Within PET-MAD-S 1.6 (machine-learned potential), KSc$_{2}$AgSe$_{4}$ (No. 10) is found to have a volume of 24.2 Å^3/atom.
InGaNAs (R3m) was studied in SevenNet-l3i5 (machine-learned potential), where its volume equals 19.6 Å^3/atom.
Within PET-OMat-S (machine-learned potential), PtPd$_{2}$NiGe$_{4}$ (No. 6) is found to have a volume of 16.0 Å^3/atom.
TaW6 (C2/m) (-1.2% biaxial strain in the (001) plane) was studied in r2SCAN meta-GGA, where its volume equals 15.9 Å^3/atom.
Within DFT (PBEsol), Pb$_{6}$S$_{3}$Se$_{2}$Te (No. 123) (at 1 GPa) is found to have a volume of 27.5 Å^3/atom.
La$_{3}$NbO$_{7}$ (No. 63) was studied in MACE-MPA-0 (machine-learned potential), where its volume equals 15.2 Å^3/atom. Experiment gives La3NbO7 (Cmcm) a volume of 15.01 Å³/atom (diffraction).
TaZrN$_{2}$ (No. 174) was studied in DFT (PBE), where its volume equals 12.2 Å^3/atom.
Within MACE-MPA-0+D3(BJ) (machine-learned potential), TaNbP$_{2}$ (No. 44) (+4.5% uniaxial strain along [010]) is found to have a volume of 15.3 Å^3/atom.
Mg2MnRhNi4C2 (I4/mmm) was studied in DFT (PBEsol) (remark: not the ground state), where its volume equals 11.2 Å^3/atom.
CaYPS (No. 123) (-2.4% biaxial strain in the (100) plane) was studied in DFT (PBEsol), where its volume equals 21.4 Å^3/atom.
Y2CoAl8 (P4/mmm) was studied in r2SCAN+rVV10, where its volume equals 17.7 Å^3/atom.
SnSi$_{3}$O$_{8}$ (No. 71) (-1% biaxial strain in the (001) plane) was studied in DFT (PBE), where its volume equals 9.0 Å^3/atom.